formula & space group & system & method & remark & result & experiment \\
\hline
Zr$_{2}$CoSi$_{2}$ & C2/m, no. 12 & - & r²SCAN+rVV10 & - & volume 15.8 Å³/atom & - \\
ordered InP$_{0.8}$Sb$_{0.2}$ & Imm2, no. 44 & - & DFT-LDA & - & formation energy -0.18 eV/atom & - \\
cadmium(II) telluride & R3m, no. 160 & - & GGA-PBEsol & - & highest zone-centre vibration of the computed cell 151.7 cm⁻¹ & - \\
ZrTa$_{2}$C & C2/m, no. 12 & - & HSE12s & - & volume 16.2 Å³/atom & - \\
NbNi$_{3}$ & Pm$\bar{3}$m, no. 221 & - & GGA-PBEsol & - & volume 12.0 Å³/atom & NbNi3 (Pmmn): volume = 12.44 Å³/atom (diffraction) \\
SrCa$_{3}$Te$_{2}$S$_{2}$ & Cmmm, no. 65 & - & GGA-PBEsol & - & volume 28.1 Å³/atom & - \\
V3Re & P4/mmm & - & GGA-PBEsol & without LO-TO splitting & highest zone-center phonon frequency 338 cm-1 & - \\
TiPtCu$_{4}$ & F$\bar{4}$3m, no. 216 & under +1.5% shear between [110] and [001] & GGA-PBEsol & without LO-TO splitting & highest zone-center phonon frequency 394 cm-1 & - \\
Na7LiS4 & Pm & - & r2SCAN meta-GGA & - & hole mass (harmonic mean over directions) 0.901 m_e; highest zone-centre vibration of the computed cell 320.2 cm⁻¹; energy of mixing from Li2S and Na2S in the Pnma structure -1.318 meV/atom & - \\
Al$_{3}$BN$_{4}$ & P$\bar{4}$3m, no. 215 & +1% equibiaxial strain in (110) & DFT-LDA & - & energy relative to the unstrained cell 3.025 meV/atom; mean in-plane stress, positive in tension 5.311 GPa & - \\
Pb$_{2}$Sn$_{2}$HgS$_{5}$ & Cm, no. 8 & -0.75% equibiaxial strain in (010) & r²SCAN+rVV10 & - & volume 24.9 Å³/atom & - \\
ReB2 & P63/mmc & - & HSE06 hybrid DFT & - & density of states within about 0.4 eV of the Fermi level 0.306 states/eV per atom & - \\
Na$_{2}$MgZnAs$_{2}$ & P$\bar{4}$m2, no. 115 & - & GGA-PBEsol & - & elastic constant C13 22.52 GPa; elastic constant C33 87.70 GPa; elastic constant C44 12.02 GPa; Poisson's ratio (Hill average) 0.307; longitudinal speed of sound in a polycrystal 4.368 km/s; transverse speed of sound in a polycrystal 2.303 km/s & - \\
WIr5Al4 & P4/mmm & - & DFT-LDA & - & volume 13.4 Å³/atom & - \\
Ba$_{4}$BiSb$_{3}$O$_{10}$ & P1, no. 1 & - & SevenNet-0+D3(BJ) (machine-learned potential) & - & formation energy -2.15 eV/atom & - \\
LiO & P42/mnm & - & HSE06 hybrid DFT & - & theoretical smallest direct gap 5.906 eV; median energy of the optical transitions 11.80 eV & LiO (P63/mmc): optical gap = 3.0 eV (powder, 295 K, UV/Vis diffuse reflectance) \\
LiLa$_{2}$AuO$_{2}$Te$_{2}$ & P$\bar{4}$m2, no. 115 & -0.75% equibiaxial strain in (001) & GGA-PBEsol & - & theoretical band gap 1.22 eV & - \\
Cs2Al2P2S & C2/m & - & r2SCAN meta-GGA & - & lattice constant a 13.09 Å; lattice constant b 3.973 Å; lattice constant c 8.768 Å; density 3.511 g/cm³; mean distance to the nearest neighbour 2.636 Å; β of the conventional cell 120.8 ° & - \\
LaMn$_{2}$Ge$_{2}$N & Cmmm, no. 65 & +2% equibiaxial strain in (001) & PET-OMat-S (machine-learned potential) & - & highest zone-centre vibration of the computed cell 403.8 cm⁻¹; energy relative to the unstrained cell 6.500 meV/atom; mean in-plane stress, positive in tension 3.338 GPa & - \\
Ba$_{4}$ZnBi$_{5}$ & C2/m, no. 12 & - & optB88-vdW & - & density of states within about 0.4 eV of the Fermi level 0.430 states/eV per atom & - \\
Cs2K2Na3LiTe4 & Fmm2 & - & r2SCAN meta-GGA & - & mean electron effective mass 0.26 m_e & - \\
CsKNaSb & P$\bar{3}$m1, no. 164 & -4.5% uniaxial deformation along [11$\bar{2}$0], cell otherwise fixed & HSE06 hybrid DFT & - & theoretical smallest direct gap 0.978 eV; energy relative to the unstrained cell 8.261 meV/atom; uniaxial stress, positive in tension -1.469 GPa & - \\
ScZrSn & I4mm, no. 107 & - & PET-OMat-S (machine-learned potential) & - & formation energy -0.40 eV/atom & - \\
KAlTe$_{2}$ & I4/mcm, no. 140 & - & PET-OMAD-S+D3(BJ) (machine-learned potential) & - & highest zone-centre vibration of the computed cell 340.4 cm⁻¹ & - \\